Computed values

manganese gold oxide MnAuO3 in P21/m, (100) slab, 8.9 Å film; HSE06 (remark: not the ground state); theoretical E_gap: 0.46 eV
Li2TeS3 in P21/c; LDA; theoretical E_gap: 0.57 eV; vs observed: optical gap 1.95 eV (at an unstated temperature, from the optical absorption spectrum)
AgCuIn2Bi2 intermetallic in F222, (110) slab, 7.2 Å film; LDA; theoretical E_gap: 0.00 eV
Sc3Ir2In3 intermetallic in P-62m, (10-10) slab, 12.8 Å film; HISS; theoretical E_gap: 0.00 eV
Ir3Sn4 intermetallic in R-3m; optPBE-vdW; theoretical E_gap: 0.00 eV
CaYPt2 intermetallic, slab model of the (110) surface, about 10 Å thick (on the ordered crystal's own axes), with Ba for the outermost Ca; HISS; theoretical E_gap: 0.00 eV
RhSn4 intermetallic in I41/acd, (110) slab, 4.4 Å film; HSE03; theoretical E_gap: 0.00 eV
(110) selenium surface in Cmcm, 8.7 Å film; HSEsol; theoretical E_gap: 0.00 eV; vs observed: bulk Se (grey selenium): band gap 1.8 eV (300 K)
(100) YRhPO surface in P4/nmm, 3.9 Å film; MS-B86bl; theoretical E_gap: 0.00 eV
calcium nickel silicide CaNi4Si6 in I-42m, (001) slab, 8.4 Å film; LDA; theoretical E_gap: 0.00 eV
Ti3W3Al2 in R32, (10-10) surface, 6.1 Å film; HSE06; theoretical E_gap: 0.00 eV
(001) strontium tellurate surface in C2/c, 4.1 Å film; HSE06; theoretical E_gap: 3.25 eV
Ca2CdAsSb in Cmc21; HSE06; theoretical E_gap: 1.32 eV
Cd2HgS2Te in Imm2; LDA; theoretical E_gap: 0.00 eV
strontium copper arsenide SrCu2As2, slab model of the (100) surface, about 11 Å thick (on the ordered crystal's own axes), with Ag for the outermost Cu; HSE06; theoretical E_gap: 0.00 eV
IrRu3O8 in R-3; r2SCAN; theoretical E_gap: 0.00 eV